Computed values

formula; space group; system; functional; remark; average volume per atom [Å3/atom]; experiment
Ga1 In1 O3; R32, No. 155; +1.2% (0001) biaxial strain; RPBE; -; 12; unstrained Ga1 In1 O3 (P63/mmc): volume 11.42 Å³/atom (diffraction)
Ir1 Nb1 O8 Ru2; Imm2, No. 44; pressure: 5 GPa; r2SCAN+D3(BJ)-ATM; -; 11; -
Cu3Ni3In2Sb2; Pmm2; -1.2% biaxial strain in the (001) plane; PBEsol; -; 16; -
Ge1 Si9; I4̄, No. 82; -2.4% (001) biaxial strain; MACE-MPA-0 (machine-learned potential); -; 20; -
CuPt-ordered In₂AsSb; -; -1.6% (112̄0) biaxial strain; PBEsol; -; 31; -
C1 Si1 Ti2; Pmmn, No. 59; -; r2SCAN; -; 13; -
La2TiMnS6; Fm-3m; -; PBEsol; -; 19; -
C1 Hf2 N3 Nb2; R3̄m, No. 166; -; r2SCAN; -; 11; -
Ca3SnSe4; Pmmm; -; LDA; -; 25; -
HfZrSnO6; P3m1; at 10 GPa; PBE; -; 11; -
Mo1 S4 W1; P6̄m2, No. 187; uniaxial strain ∥ [112̄0]: -1%; PBE+D3(BJ); -; 17; -
Mo6 Ta1 W1; Pm, No. 6; +1% (001) biaxial strain; PBEsol; -; 16; -
Ga1 N5 Sr6; P6₃/mcm, No. 193; -; SevenNet-l3i5+D3(BJ) (machine-learned potential); -; 21; volume 20.85 Å³/atom (173 K, diffraction)
Fe1 H1 S2; Pnnm, No. 58; -; LDA; -; 11; -
Mo1 Nb1 Se4; P6̄m2, No. 187; -; PBE+D3(BJ); -; 20; -
modderite (cobalt arsenide); -; -; r2SCAN; -; 13; volume 13.52 Å³/atom (diffraction)
beta-germanium(IV) nitride; -; -0.5% (0001) biaxial strain; SevenNet-0 (machine-learned potential); -; 13; -
Ga1 In3 N4; P3m1, No. 156; -0.5% (0001) biaxial strain; PET-OMat-S (machine-learned potential); -; 15; -
La2Ni2Ga3Al; Amm2; -; PBE; -; 20; -
Ag3 H4 Li1 Pd2; Amm2, No. 38; uniaxial strain ∥ [100]: +2%; r2SCAN; -; 11; -
Cu2CdHfO4; C2/m; -; PBE; -; 15; -
Co6 Ni1 Rh1; Pm, No. 6; -; PBEsol; -; 11; -
Hf1 N8 Si5; Pm, No. 6; -; GFN1-xTB (tight binding); -; 12; -
Mo2 Nb1 S8 W1; Imm2, No. 44; -; GFN1-xTB (tight binding); doubtful: it relaxed to a cell whose proportions differ from the given one's by over 8%; 17; -
aurivilliusite (Hg₂OI); -; uniaxial strain ∥ [100]: +0.8%; PBE+D3(BJ); -; 26; unstrained Hg2OI (C2/c): volume 25.21 Å³/atom (diffraction)
In1 Mn1 O3; Pnma, No. 62; -; PBEsol; -; 11; -
aluminium phosphate; I4̄, No. 82; -2% (001) biaxial strain; PET-MAD-S 1.6 (machine-learned potential); -; 15; unstrained AlPO4 (I-4): volume 12.94 Å³/atom (diffraction)
Ca2 Ge2 Mg1 Pb1; P4̄m2, No. 115; P4̄m2 atomic arrangement with 67% mixed pairs; MACE-MPA-0 (machine-learned potential); -; 28; -
Cu1 Ga2 N4 Si1; P6̄m2, No. 187; -; PET-MAD-S 1.6 (machine-learned potential); -; 10; -
B20 manganese monosilicide; -; -; PET-OMat-S (machine-learned potential); -; 12; volume 11.84 Å³/atom (diffraction)
Cl3 K6 N1; Fm3̄m, No. 225; -; PBEsol; -; 35; -
Ge3 Ti1; Pm3̄n, No. 223; -; PBE; -; 17; -